Calculated properties

PBEsol, Reuss's bound at 300 K predicts that LuPdAs (P-62m) has a Reuss bulk modulus at 300 K by PBEsol of 118.9 GPa.
PBEsol, Reuss's bound at 300 K gives P1 Rh1 Sm1 (I4_1md) a Reuss bulk modulus at 300 K by PBEsol of 135 GPa.
PBEsol, Reuss's bound at 300 K gives P7 V12 (P-6) a Reuss bulk modulus at 300 K by PBEsol of 210.8 GPa.
PBEsol, Reuss's bound at 300 K gives LuCuAs2 (P4/nmm) a Reuss bulk modulus at 300 K by PBEsol of 96.8 GPa.
PBEsol, Reuss's bound at 300 K gives Tm1 Zn2 (Imma) a Reuss bulk modulus at 300 K by PBEsol of 76.2 GPa.
PBEsol, Reuss's bound at 300 K gives B2 C4 La1 (Cmmm) a Reuss bulk modulus at 300 K by PBEsol of 124 GPa.
PBEsol, Reuss's bound at 300 K predicts that B6 Mg2 Rh1 (Cmmm) has a Reuss bulk modulus at 300 K by PBEsol of 180.1 GPa.
In the lab, YPO4 (I41/amd) shows a bulk modulus of 149 GPa (zircon, 300 K, synchrotron powder XRD). PBEsol, Reuss's bound at 300 K predicts that zircon-type YPO4 has a Reuss bulk modulus at 300 K by PBEsol of 134.9 GPa.
PBEsol, Reuss's bound at 300 K gives La7Lu (Fm-3m) a Reuss bulk modulus at 300 K by PBEsol of 28.9 GPa.
Experimentally, LaOs4P12 (Im-3) has a bulk modulus of 190 GPa (powder, high-pressure synchrotron XRD). PBEsol, Reuss's bound at 300 K predicts that filled skutterudite LaOs4P12 has a Reuss bulk modulus at 300 K by PBEsol of 182.8 GPa.
PBEsol, Reuss's bound at 300 K gives Nb1 W3 (Fm-3m) a Reuss bulk modulus at 300 K by PBEsol of 283 GPa.
PBEsol, Reuss's bound at 300 K gives B1 Ni3 (Pnma) a Reuss bulk modulus at 300 K by PBEsol of 242.5 GPa.
PBEsol, Reuss's bound at 300 K gives KSmO2 (R-3m) a Reuss bulk modulus at 300 K by PBEsol of 74 GPa.
PBEsol, Reuss's bound at 300 K gives C1 O1 Th2 (R-3m) a Reuss bulk modulus at 300 K by PBEsol of 161.6 GPa.
PBEsol, Reuss's bound at 300 K gives MgCu4P2 (P42/mnm) a Reuss bulk modulus at 300 K by PBEsol of 114.4 GPa.
PBEsol, Reuss's bound at 300 K predicts that Sr2TiTaO6 (I4/m) has a Reuss bulk modulus at 300 K by PBEsol of 170 GPa.
PBEsol, Reuss's bound at 300 K gives C8 La1 (P6/mmm) a Reuss bulk modulus at 300 K by PBEsol of 143 GPa.
PBEsol, Reuss's bound at 300 K gives Ag1 Zn7 (Fm-3m) a Reuss bulk modulus at 300 K by PBEsol of 82 GPa.
PBEsol, Reuss's bound at 300 K gives Ge5 Rh9 Y4 (R-3m) a Reuss bulk modulus at 300 K by PBEsol of 163.2 GPa.
PBEsol, Reuss's bound at 300 K gives Nb1 O1 (Pm-3m) a Reuss bulk modulus at 300 K by PBEsol of 256 GPa.
PBEsol, Reuss's bound at 300 K predicts that half-Heusler ZrNiBi has a Reuss bulk modulus at 300 K by PBEsol of 110 GPa.
PBEsol, Reuss's bound at 300 K gives Ga3 Ni5 (Cmmm) a Reuss bulk modulus at 300 K by PBEsol of 178.6 GPa.
PBEsol, Reuss's bound at 300 K predicts that MgBe2P2 (P-3m1) has a Reuss bulk modulus at 300 K by PBEsol of 88 GPa.
PBEsol, Reuss's bound at 300 K predicts that Heusler Ni2ZrIn (Fm-3m) has a Reuss bulk modulus at 300 K by PBEsol of 149.9 GPa.
PBEsol, Reuss's bound at 300 K predicts that Ga3 Ni2 (P-3m1) has a Reuss bulk modulus at 300 K by PBEsol of 134.5 GPa.
PBEsol, Reuss's bound at 300 K predicts that B1 Dy1 O3 (R-3c) has a Reuss bulk modulus at 300 K by PBEsol of 142 GPa.
PBEsol, Reuss's bound at 300 K gives N1 Ta1 W3 (P4/nmm) a Reuss bulk modulus at 300 K by PBEsol of 326 GPa.
PBEsol, Reuss's bound at 300 K gives Au4 Cd2 Sr1 (I4/mmm) a Reuss bulk modulus at 300 K by PBEsol of 86.5 GPa.
PBEsol, Reuss's bound at 300 K predicts that Hf1 Mg1 N2 (I4_1/amd) has a Reuss bulk modulus at 300 K by PBEsol of 189 GPa.
PBEsol, Reuss's bound at 300 K gives Ga4 Nb5 (P6_3/mcm) a Reuss bulk modulus at 300 K by PBEsol of 168.7 GPa.
PBEsol, Reuss's bound at 300 K predicts that P3 Pd1 (Im-3) has a Reuss bulk modulus at 300 K by PBEsol of 119.8 GPa.
PBEsol, Reuss's bound at 300 K gives As1 Ru1 V14 (Pm-3m) a Reuss bulk modulus at 300 K by PBEsol of 202.4 GPa.